PBEsol predicts that the Ta-Mo compound TaMo2 in I4/mmm, #139 has a formation energy from the elements of -0.17 eV atom⁻¹.
SevenNet-l3i5 (machine-learned potential) gives cadmium scandium aluminum telluride (CdScAlTe4) in I-4, #82 a formation energy from the elements of -0.66 eV atom⁻¹.
PBEsol predicts that lithium vanadium nickel oxide (Li3VNi3O8) in R-3m, #166 (remark: doubtful: it includes the strain energy of another functional's geometry) has a formation energy from the elements of -1.53 eV atom⁻¹.
r2SCAN gives Al3Ga2P3Sb2 in R3m, #160 a formation energy from the elements of -0.41 eV atom⁻¹.
MACE-MPA-0 (machine-learned potential) predicts that Mg2PCl in R3m, #160 has a formation energy from the elements of -0.88 eV atom⁻¹.
PBEsol predicts that sodium lithium copper oxide (NaLi2CuO2) in I4mm, #107 has a formation energy from the elements of -1.40 eV atom⁻¹.
MACE-MPA-0 (machine-learned potential) predicts that Ga2AlP2As in P3m1, #156 has a formation energy from the elements of -0.45 eV atom⁻¹.
SevenNet-l3i5 (machine-learned potential) gives SrPbIr2O6 in Pmn21 a formation energy from the elements of -1.16 eV atom⁻¹.
PBE gives K2La2Sb2O in Imm2 a formation energy from the elements of -1.29 eV atom⁻¹.
AM05 predicts that the Mn-Ni-Al-Sn compound MnNiAlSn in F-43m, #216 has a formation energy from the elements of 0.14 eV atom⁻¹.
PBEsol gives hafnium vanadium oxide (HfVO4) in I-4m2, #119 (relaxed from F222) a formation energy from the elements of -2.96 eV atom⁻¹.
PBE gives sodium lithium germanide (NaLiGe2) in Imm2, #44 a formation energy from the elements of 0.06 eV atom⁻¹.
r2SCAN predicts that the Ag-In-Au compound AgIn2Au in Cmmm, #65 (remark: doubtful: it includes the strain energy of another functional's geometry) has a formation energy from the elements of 0.03 eV atom⁻¹.
LDA gives lithium niobium oxide (LiNbO3) in P4/mbm, #127 (remark: doubtful: it includes the strain energy of another functional's geometry) a formation energy from the elements of -2.80 eV atom⁻¹. Experimentally, LiNbO3 (rhombohedral, R3c) has a formation enthalpy of -1342 kJ/mol (powder, 298 K, oxide melt solution calorimetry with thermochemical cycle).
PBE gives the Ni-Ag-Sn compound Ni3Ag3Sn2 in P-4m2, #115 a formation energy from the elements of 0.01 eV atom⁻¹.
PET-MAD-S 1.6 (machine-learned potential) gives Ga3AsSb2 in I-4m2, #119 a formation energy from the elements of -0.28 eV atom⁻¹.
LDA gives VW2N3 in R32 (R32 order with 58% unlike pairs) a formation energy from the elements of -0.96 eV atom⁻¹.
MS2 predicts that Sn2Ge5Si in P3m1, #156 has a formation energy from the elements of 0.09 eV atom⁻¹.
LDA predicts that Hf2CN in Cm, #8 (remark: doubtful: it includes the strain energy of another functional's geometry) has a formation energy from the elements of -1.65 eV atom⁻¹.
PBEsol gives hafnium zirconium niobium oxide (HfZr2NbO8) in Cm, #8 a formation energy from the elements of -3.29 eV atom⁻¹.
PBEsol predicts that cadmium mercury zinc sulfide (Cd2Hg2ZnS5) in Imm2, #44 has a formation energy from the elements of -0.47 eV atom⁻¹.
optB88-vdW gives zirconium scandium nitride (Zr3ScN) in Cmcm, #63 (remark: doubtful: it includes the strain energy of another functional's geometry) a formation energy from the elements of -0.88 eV atom⁻¹.
PBEsol predicts that MnTe2 in Pa-3 has a formation energy from the elements of -0.12 eV atom⁻¹. In the lab, it shows a formation enthalpy of -125 kJ/mol, or -0.431 eV per atom (at 298 K, from electromotive forces at 300–450 K).
MACE-MPA-0 (machine-learned potential) predicts that the Fe-Ir-Au compound FeIr6Au in P4/mmm, #123 has a formation energy from the elements of 0.17 eV atom⁻¹.
PBE predicts that barium indium tantalum oxide (Ba2InTaO6) in P4/mmm, #123 has a formation energy from the elements of -2.61 eV atom⁻¹.
r2SCAN gives GeSb2Se2Te2 in Imm2, #44 a formation energy from the elements of -0.08 eV atom⁻¹.
PET-OMat-S (machine-learned potential) predicts that In2AsSb in P-4m2 has a formation energy from the elements of -0.16 eV atom⁻¹.
MACE-MPA-0 (machine-learned potential) gives cesium manganese boride (CsMn2B2) in I4/mmm, #139 a formation energy from the elements of 0.30 eV atom⁻¹.
PBE gives Pt2PdNiGe4 in Pm (remark: doubtful: it includes the strain energy of another functional's geometry) a formation energy from the elements of -0.40 eV atom⁻¹.
r2SCAN gives bismuth scandium aluminum oxide (BiScAl2O6) in I-42m, #121 a formation energy from the elements of -2.79 eV atom⁻¹.
PBE predicts that cadmium zinc telluride (Cd2ZnTe3) in Imm2, #44 has a formation energy from the elements of -0.46 eV atom⁻¹.
PBE gives FeCo2CSn in P4/mmm, #123 a formation energy from the elements of 0.00 eV atom⁻¹.